{"formula": "Sn3HfO8", "sg": "#21", "case": "keeping the Sn3GeO8 lattice", "xc": "SG4", "calculated band gap [eV]": 3.0}
{"formula": "As2Sb2STe5", "case": "sheet", "xc": "DFT-LDA", "electron affinity [eV]": 4.3}
{"formula": "Cr3PtAu4", "sg": "#10", "case": "uniaxial [100] strain of +2.4%, laterally clamped", "xc": "HSE06 hybrid DFT", "density of states within about 0.4 eV of the Fermi level [states/eV per atom]": 0.318, "largest spin moment on one atom [μB]": 3.966}
{"formula": "TaNbCo4", "sg": "#186", "case": "opposite spins on successive (11-20) layers", "xc": "DFT (PBEsol)", "volume [Å³ per atom]": 12}
{"formula": "Sb4SSeTe4", "case": "sheet", "xc": "revTPSS", "remark": "doubtful", "ionization energy [eV]": 5.0}
{"formula": "Li2MgZnN2", "sg": "#160", "xc": "PBEsol+SOC", "electron effective mass [electron masses]": 0.19}
{"formula": "Co2Rh2NiAg", "sg": "#38", "xc": "DFT (PBEsol)", "magnetic moment [μB per atom]": 0.9}
{"formula": "B2 MnPd", "case": "ε_biax = +1.2% in the (001) plane", "measured": "unstrained MnPd (P4/mmm): band gap = 0 eV (metallic, no gap)", "xc": "OFR2", "remark": "not the ground state", "calculated band gap [eV]": 0.0}
{"formula": "Hf2MoPt", "sg": "#123", "xc": "DFT (PBEsol)", "bulk modulus [GPa]": 189}
{"formula": "Sc6ZnS2", "sg": "#174", "xc": "DFT (PBEsol)", "density of states within about 0.4 eV of the Fermi level [states/eV per atom]": 1.031, "energy relative to the P-62m order with 0% unlike pairs [meV/atom]": -78.03}
{"formula": "Mo3Sb", "sg": "#223", "case": "+3% equibiaxial strain in (001), other strain components zero", "xc": "AM05", "density of states within about 0.2 eV of the Fermi level [states/eV per atom]": 0.761}
{"formula": "Ti3RuRh2", "sg": "#123", "xc": "MS-B86bl", "volume [Å³ per atom]": 15}
{"formula": "ScSeF", "sg": "#12", "xc": "vdW-DF-cx", "formation energy [eV per atom]": -2.8}
{"formula": "Mn2Fe3Rh2Ni3", "sg": "P4/mmm", "xc": "HISS", "calculated band gap [eV]": 0.0}
{"formula": "Sb3Al5PAs7", "sg": "#160", "xc": "MACE-MPA-0 (machine-learned potential)", "formation energy [eV per atom]": -0.2}
{"formula": "Sc2Sn", "sg": "#129", "xc": "PET-MAD-S 1.6 (machine-learned potential)", "shear modulus (Hill average) [GPa]": 43.01, "Young's modulus (Hill average) [GPa]": 106.5, "elastic constant C11 [GPa]": 104.8, "elastic constant C12 [GPa]": 52.61, "elastic constant C13 [GPa]": 36.50, "elastic constant C33 [GPa]": 151.9}
{"formula": "IrSi", "sg": "P21/c", "xc": "BEEF-vdW", "density of states within about 0.2 eV of the Fermi level [states/eV per atom]": 0.104}
{"formula": "SrLaFeSnO6", "sg": "#7", "xc": "CAM-B3LYP", "remark": "not the ground state", "calculated band gap [eV]": 6.3}
{"formula": "Magnéli phase W18O49", "case": "ε_biax = +0.75% in the (001) plane", "xc": "r2SCAN meta-GGA", "longest distance from W to its first shell of neighbours [Å]": 2.115, "strain normal to the (001) plane [%]": -0.498}
{"formula": "HfTi3C3Si", "sg": "#160", "case": "uniaxially strained by -0.5% along [0001]", "xc": "HSE06 hybrid DFT", "calculated band gap [eV]": 0.0}
{"formula": "rhombohedral LaAlO3", "case": "sheared by +3.6% between the [1-100] and [11-20] axes", "measured": "unstrained LaAlO3 (R-3c): band gap = 5.6 eV (single crystal, optical measurement)", "xc": "MGGAC", "calculated band gap [eV]": 4.4}
{"formula": "NaUO4", "sg": "#166", "xc": "DFT (PBEsol)", "density of states within about 0.2 eV of the Fermi level [states/eV per atom]": 0.388}
{"formula": "Mg6SnO8", "sg": "#225", "case": "ε_biax = +1.5% in the (001) plane", "xc": "MS0", "electron effective mass [electron masses]": 0.35}
{"formula": "CoAg", "sg": "#11", "xc": "r2SCAN meta-GGA", "Poisson's ratio (Hill average)": 0.364, "longitudinal speed of sound in a polycrystal [km/s]": 4.328, "transverse speed of sound in a polycrystal [km/s]": 2.003, "elastic Debye temperature [K]": 275.9}